(1 0 0) Ga4AlPAs4 surface (space group I-4m2), d_slab = 6.0 Å
functional: HSE06
calculated smallest direct gap: 1.335 eV

body-centered cubic Sn
functional: PBEsol
volume: 26.1 Å³ per atom
measured: Sn (I41/amd): volume 27.06 Å³/atom (298 K, diffraction)

Ba2ZnBiSb (space group Ima2)
functional: PET-OMAD-S (machine-learned potential)
shear modulus (Hill average): 15.67 GPa
Young's modulus (Hill average): 40.12 GPa
highest zone-centre vibration of the computed cell: 161.4 cm⁻¹
energy of mixing from Ba2ZnBi2 and Ba2ZnSb2 in the Ibam structure: 1.747 meV/atom

ordered InP0.5As0.5 (space group R-3m), Si substitutional on As, 25% Si substitution
functional: r²SCAN+D3(BJ)
density of states within about 0.4 eV of the Fermi level: 0.424 states/eV per atom

1T-HfS2 (space group P-3m1), sheet, 1 layer
functional: rev-vdW-DF2
electron affinity: 5.29 eV

WGeSi (space group I4mm), In substitutional on Si, 20% In substitution
functional: r²SCAN
density of states within about 0.4 eV of the Fermi level: 0.258 states/eV per atom

Cs3BiAs2F18 (space group P-3)
functional: r²SCAN
energy of formation: -2.58 eV per atom

Ta2AgCu3 (space group P3m1)
functional: LAK
density of states within about 0.4 eV of the Fermi level: 0.523 states/eV per atom

(11-20) InGa2Al2Sb5 surface (space group R3m), d_slab = 8.9 Å
functional: PBE+D3
ionization potential: 4.55 eV

Hf2TiC3 (space group P-3m1), neutral vacancy on the Hf sublattice, 24-atom supercell, elemental reference states
functional: PET-OMAD-S (machine-learned potential)
defect formation energy: 9.39 eV

H4MnO2Cl2 (space group C2/m), S substitutional on Cl, 1 out of 8
functional: PBEsol
remark: not the ground state; doubtful: the cell isn't fully relaxed
net spin moment of the cell: 19 μB
largest spin moment on one atom: 4.446 μB

W2MoSi6 (space group C222)
functional: PBE
remark: without LO-TO splitting
top optical phonon: 411 cm⁻¹

TaNb3N4O4 (space group Cm)
functional: PBEsol
volume: 13.4 Å³ per atom

(1 0 0) α-cristobalite SiO2 surface, d_slab = 7.5 Å
functional: PBE+D3(BJ)
ionization potential: 8.02 eV
measured: SiO2 (amorphous): ionisation energy 9.4 eV

Hf2SnS6 (space group C2/m), 2D form, 1 monolayer
functional: r²SCAN+D3(BJ)
hole mass (harmonic mean over directions): 0.446 m_e

(1 0 0) TlSe-type TlInS2 surface, d_slab = 3.9 Å
functional: r²SCAN
mean distance to the nearest neighbour: 2.679 Å
distance between the film's outermost nuclei: 2.308 Å
shortest distance between two atoms: 2.498 Å